Computed values

r2SCAN+D3(BJ) gives a sheet of ScSCl [Pmmn] (1 layer) an E_vac − E_CBM of 4.6 eV.
DFT-PBEsol gives Mg substituting for In in InSnSb [P63mc] (12.5% Mg) a density of states within about 0.4 eV of the Fermi energy of 0.361 states/eV per atom.
PET-OMat-S (machine-learned potential) predicts that a neutral Zn-on-Sc antisite (next to 3 Sc, 1 Y and 12 Zn) in YSc3Zn8 [P3m1] (36-atom cell, from the pure elements) has a formation enthalpy of 0.6 eV.
DFT-r2SCAN predicts that BaSr₂Au₆(101̄0) surface [P6/mmm] (d_slab = 21.4 Å) has an average nearest-neighbor distance ⟨d_NN⟩ of 2.954 Å, a slab thickness between the outermost nuclei of 19.23 Å and a shortest nearest-neighbor distance of 2.732 Å.
DFT-HSE06 predicts that a Li substitutional on Zn in TiCu₄ZnAl₂ [P4/mmm] (substituted fraction x = 1/4) has a substitution energy of -0.5 eV.
DFT-PBEsol gives a neutral missing Si atom (next to 4 Si) in a sheet of Si₂Se (supercell size: 24 atoms, chemical potential limit: Se-rich) a formation enthalpy of 1.8 eV.
DFT-HSE06 gives a (100) film of HfTa₂Al₂ (thickness ≈ 11 Å, indices referred to the ordered cell, Mg substituted for the outermost Al) a WF of 3.8 eV.
DFT-HSE06 gives Mn₂IrN(112̄0) surface [P6̄m2] (d_slab = 4.0 Å) a WF of 4.0 eV.
DFT (LDA) predicts that 4H-SnS2 [P63mc] has a calculated maximum gap around the Fermi energy of 1.105 eV and a calculated HOMO-LUMO energy gap ΔE_HL of 1.105 eV. In experiments on SnS2 (P63mc), the band gap is 2.22 eV (4-layer polytype, optical absorption).
DFT-r2SCAN gives CsCuF₃(101) surface [P4/mbm] (d_slab = 11.7 Å) (remark: doubtful) a magnetic moment of 0.2 μ_B/atom.
DFT-PBEsol predicts that an As substitutional on S in Ag₂CuSbS₄ [I4̄2m] (substituted fraction x = 1/16) has a substitution energy of 0.9 eV.
PBEsol+DMFT predicts that FeCo₂ [P2₁/m] has a maximum long-time d-shell magnetic moment in the paramagnetic phase of 0.982 Bohr magnetons, a largest instantaneous d-shell moment m_inst of 2.056 Bohr magnetons and a quasiparticle mass enhancement of 1.930.
MS-B86bl gives a neutral O interstitial in Rh5GaS8 [I-4m2] (28-atom cell) a density of states within about 0.4 eV of the Fermi energy of 0.412 states/eV per atom.
DFT (LDA) gives Ga₃Al₂P₄Sb(112̄0) surface [R3m] (d_slab = 3.9 Å) (remark: doubtful: it includes the strain energy of another functional's geometry) a γ_surf of 0.7 J/m2.
DFT-r2SCAN predicts that CuAgAl₂S₂Te₂ [P1] has a V/N of 24 Å³/atom.
DD-r2SCANH gives a Se substitutional on I (2-fold site) in polonium tetraiodide (PoI₄) [P1̄] (substituted fraction x = 1/24) a calculated HOMO-LUMO energy gap ΔE_HL of 1.580 eV, a net spin magnetisation per cell of 1 Bohr magnetons and a largest local magnetic moment (spin contribution) of 0.431 Bohr magnetons.
AM05 predicts that Co₅Cu₂(100) surface [Immm] (d_slab = 4.9 Å) has a WF of 4.2 eV.
HSEsol gives Pd₂Ag₂Al(110) surface [I4/mmm] (d_slab = 4.1 Å) a calculated band gap E_g of 0.0 eV.
DFT (LDA) predicts that Pd2Te2SeS [P21] (remark: doubtful: it includes the strain energy of another functional's geometry) has an enthalpy of formation of -0.2 eV per atom.
DFT-HSE06 gives an Au substitutional on Fe in Cs₄FeO₃ [P1̄] (substituted fraction x = 1/4) an a of 7.380 Å, a lattice constant b of 7.136 Å, a c lattice constant of 10.18 Å, an average distance from the dopant site to its 3 nearest neighbors of 2.457 Å and a relative change in volume per atom of 5.022 %.
r2SCAN+SOC predicts that a neutral Si-on-Pt antisite in TiPtSi [Pnma] (24-atom cell, from the pure elements) (remark: doubtful: it includes the strain energy of another functional's geometry) has a formation enthalpy of 2.4 eV.
WC predicts that Ba₂SrLa₄O₉ [R3] (remark: doubtful: it includes the strain energy of another functional's geometry) has an enthalpy of formation of -3.2 eV per atom.
DFT-PBEsol gives CdInPSe [R3m] a Θ_D (elastic) of 235.0 K.
DFT-PBEsol predicts that Sc₆Zr₂Ag(101̄0) surface [P6̄2m] (d_slab = 7.3 Å) has a γ_surf of 1.6 J/m2.